DFT results

HSE06@PBE predicts that a sheet of SnCdSSe (R3m) (3 layers) has a calculated smallest direct gap of 1.227 eV.
PBEsol predicts that a Bi-for-Se substitution (site 2 of 4) in TaW₃Se₈ (Pmm2) (6.25% Bi doping) has a density of states within about 0.4 eV of the Fermi level of 0.250 states/eV per atom.
PBE gives a free-standing 2D crystal of MoTe₂ (molybdenum ditelluride) a lattice constant a of 3.545 Å and a height between the outermost atoms of 3.613 Å.
PBEsol gives an Al-for-In substitution in Ag₃In₂BiO₆ (C2/m) (1/6 substitution) a lattice constant a of 5.793 Å, a lattice constant b of 10.04 Å, a lattice constant c of 6.567 Å, a mean distance from the doped site to its 6 nearest neighbours of 1.964 Å and a change in volume per atom of -3.124 %.
PBEsol gives the (101) surface plane of Zr₂Au (I4/mmm) (t_film = 6.3 Å) a work function of 3.56 eV.
PBE predicts that the (010) surface plane of TiGeO₄ (Cmmm) (t_film = 6.5 Å) has a mean distance to the nearest neighbour of 1.858 Å, a distance between the film's outermost nuclei of 6.023 Å and a shortest distance between two atoms of 1.805 Å.
PBEsol gives the (101̄0) surface plane of TaN (tantalum nitride) (P6̄2m) (t_film = 7.5 Å) a mean distance to the nearest neighbour of 2.078 Å, a distance between the film's outermost nuclei of 5.595 Å and a shortest distance between two atoms of 2.045 Å.
PBE predicts that a neutral Si vacancy (site 4 of 4) in Ir₂PtNiSi₄ (Pm) (32-atom supercell, referenced to the pure elements) has a formation energy of 2.95 eV.
PBEsol predicts that the (010) surface plane of TiTaMo₂ (Imm2) (t_film = 4.4 Å) has a density of states within about 0.2 eV of the Fermi level of 1.361 states/eV per atom.
PBEsol gives a neutral O vacancy (next to 1 Ga and 3 In) in InGaZnO₄ (IGZO) (R3m) (supercell of 28 atoms) a mean outward shift of the defect site's first shell of neighbours of -0.006 Å and a largest shift of a host atom of 0.126 Å.
HSE03 predicts that a free-standing 2D crystal of PbZnSe₂ (R3m) (2-layer slab) (remark: doubtful) has an electron affinity of 4.63 eV.
HSE06@PBE gives Ba₂As₂Se₅ (P2₁) a calculated widest gap near the Fermi level of 1.676 eV and a calculated gap between filled and empty levels of 1.676 eV. Experiment gives Ba2As2Se5 (P21) a band gap of 1.45 eV (monoclinic Ba2As2Se5 type, powder, diffuse reflectance).